First-principles data

| Compound | Symmetry | Functional | Result | measured |
|---|---|---|---|---|
| calcite-type BCrO3 | - | r2SCANh | largest atomic moment 2.47 μB; magnetisation 0.00 T; lead of parallel spins over the best other order -2 meV per magnetic atom | - |
| CrVCl4 | P2/m | r2SCAN+U | largest atomic moment 3.48 μB; magnetisation 0.00 T; lead of parallel spins over the best other order -8 meV per magnetic atom | - |
| LiMnO2 | No. 2 | r2SCAN+U+rVV10 | largest atomic moment 3.22 μB; magnetisation 0.00 T; lead of parallel spins over the best other order -69 meV per magnetic atom | LiMnO2 (Pmmn): ordered moment = 3.69 μB (for Mn, at 11 K, by neutron diffraction, on a powder) |
| Cs3CoO3(O2) | P-1 | r2SCAN+U | largest atomic moment 2.84 μB; magnetisation 0.00 T; lead of parallel spins over the best other order -153.1 meV per magnetic atom | - |
| CrTcI7 | P42/m | r2SCAN+rVV10 | largest atomic moment 3.06 μB; magnetisation 0.00 T; lead of parallel spins over the best other order -63 meV per magnetic atom | - |
| NaSrFe2O6 | P4/mmm | r2SCAN | largest atomic moment 2.89 μB; magnetisation 0.84 T; size of the spin polarisation at Fermi level 42 %; lead of parallel spins over the best other order 47.1 meV per magnetic atom | - |
| 4H-MnO3Sr | No. 194 | r2SCAN+U | largest atomic moment 2.51 μB; magnetisation 0.00 T; lead of parallel spins over the best other order -68 meV per magnetic atom | MnO3Sr (cubic, Pm-3m): ordered moment = 2.6 μB (for Mn, 77 K) |
| CrF5FrRa | No. 47 | r2SCAN+U+rVV10 | largest atomic moment 3.12 μB; magnetisation 0.00 T; lead of parallel spins over the best other order -19 meV per magnetic atom | - |